PbHgSSe (space group #25) by PBE → density 7.631 g/cm³, mean distance to the nearest neighbour 2.742 Å, lattice constant a 4.413 Å, lattice constant b 5.800 Å, lattice constant c 4.411 Å, mean distance from the Hg site to its 2 nearest neighbours 2.535 Å
monoclinic cobalt monogermanide, -1.2% biaxial strain in the (001) plane by PBE → density of states within about 0.2 eV of the Fermi level 0.545 states/eV per atom
C (space group Fd-3m), +3% uniaxial strain along [001] by non-SCC DFTB (tight binding) → volume 5.8 Å³/atom; vs lab value: unstrained C (Fd-3m): volume = 5.67 Å³/atom (303 K, diffraction)
ScMg₂Se₃F (space group #187), +3% biaxial strain in the (0001) plane, other dimensions held by PBEsol → static dielectric constant 35.4
potassium bismuth niobium oxide KBiNb₂O₆ (space group #38) by SevenNet-l3i5 (machine-learned potential) → formation energy -2.06 eV/atom
orthorhombic dimolybdenum carbide, at 2.5 GPa by LDA → volume 11.9 Å³/atom
titanium dioxide (space group #180) by PET-MAD-S 1.6+D3(BJ) (machine-learned potential) → volume 19.6 Å³/atom; vs lab value: TiO2 (P42/mnm): volume = 10.39 Å³/atom (300 K, diffraction)
zirconium titanium palladium silicide ZrTiPd₂Si₄ (space group #6) by PET-OMAD-S (machine-learned potential) → lowest optical phonon at the zone centre (negative if imaginary) 77.93 cm⁻¹
SbVSe4, sheet, +1.6% uniaxial strain in its plane, at right angles to a shortest lattice vector by HSEsol → largest spin moment on one atom 1.673 μB
ordered In₀.₅Al₀.₅Sb (space group #156) by r2SCAN → volume 32.3 Å³/atom
HfTi₂CN₂ (space group #156) by PBEsol → formation energy -1.61 eV/atom
molybdenum iron gallium carbide Mo₃Fe₃Ga₂C₂ (space group #115) by MACE-MPA-0 (machine-learned potential) (remark: without LO-TO splitting) → highest zone-center phonon frequency 646 cm-1
TiRuO4 (space group P21/c), at 5 GPa by rSCAN → computed band gap 0.00 eV
ordered W₀.₅Mo₀.₅Se₂, nanosheet, -2% biaxial strain in its plane by PBE → hole mass (harmonic mean over directions) 0.579 m_e, energy relative to the unstrained cell 11.98 meV/atom, mean in-plane stress, positive in tension -2.997 N/m
zinc tin oxide Zn₂Sn₃O₈ (space group #186) by PBEsol → computed band gap 1.35 eV
aluminum indium gallium oxide AlInGa₂O₆ (space group #164) by MACE-MPA-0 (machine-learned potential) → volume 11.0 Å³/atom
Ni2AuPb (space group Fm-3m), on the lattice of Ni2AuSn by BLYP → net magnetic moment 0.00 μB/atom
strontium copper ruthenium oxide SrCu₃Ru₄O₁₂ (space group #204) by LAK (remark: doubtful) → volume 10.8 Å³/atom
CuAl2-type AgIn₂, +0.8% biaxial strain in the (001) plane by PBEsol (remark: doubtful: the k-mesh, or the interpolation on it, may be too coarse) → density of states within about 0.2 eV of the Fermi level 0.411 states/eV per atom
zirconium manganese silicide Zr₅Mn₅Si₆ (space group #157) by PBEsol → net magnetic moment 0.53 μB/atom
MgAg₃ intermetallic (space group #194), on the lattice of MgCd3 by PET-OMat-S (machine-learned potential) (remark: without LO-TO splitting) → highest zone-center phonon frequency 133 cm-1
zirconium silicate (space group #65) by BLYP → lowest optical phonon at the zone centre (negative if imaginary) 147.1 cm⁻¹
zinc cadmium telluride ZnCd₅Te₆ (space group #157), -1% biaxial strain in the (0001) plane by PET-MAD-S 1.6 (machine-learned potential) → energy relative to the unstrained cell 1.586 meV/atom, mean in-plane stress, positive in tension -0.733 GPa
Mg₅Pb intermetallic (space group #155) by PW91 → volume 24.1 Å³/atom
zincblende aluminum antimonide, +3% biaxial strain in the (001) plane, other dimensions held by LDA (remark: doubtful) → static dielectric constant 14.2; vs lab value: unstrained AlSb (F-43m): static permittivity = 12.04
indium gallium aluminum nitride InGa₄Al₃N₈ (space group #8), +3% uniaxial strain along [001] by PBE → energy relative to the unstrained cell 8.541 meV/atom, uniaxial stress, positive in tension 7.837 GPa
RuCoNiSi6 (space group P3m1), at 10 GPa by PBE → lattice constant a 3.789 Å, lattice constant c 9.482 Å, density 5.455 g/cm³, mean distance to the nearest neighbour 2.298 Å, shortest distance from Si to its first shell of neighbours 2.246 Å, longest distance from Si to its first shell of neighbours 2.904 Å
ordered Sb₂S₁.₅Se₁.₅ (space group #10) by r²SCAN+rVV10 → hole mass (harmonic mean over directions) 0.440 m_e
RuCu₂Al intermetallic (space group #166), on the lattice of AgCu2Al by PBE → mean distance to the nearest neighbour 2.601 Å, mean distance from the Ru site to its 14 nearest neighbours 2.819 Å
cesium silver scandium chloride Cs₂AgScCl₆ (space group #123) by PBEsol → shear modulus (Hill average) 13.01 GPa, Young's modulus (Hill average) 32.91 GPa, elastic constant C11 63.57 GPa, elastic constant C12 18.69 GPa, elastic constant C13 11.07 GPa, elastic constant C33 25.07 GPa
indium gallium sulfide In₂GaS₃ (space group #71), +1.5% biaxial strain in the (001) plane, other dimensions held by PBE → density of states within about 0.2 eV of the Fermi level 0.308 states/eV per atom, energy relative to the unstrained cell 3.249 meV/atom, mean in-plane stress, positive in tension 1.653 GPa
ordered Ge₀.₂₅Si₀.₇₅O₂ (space group #12), +2% biaxial strain in the (010) plane, other dimensions held by PBE → computed smallest direct gap 3.216 eV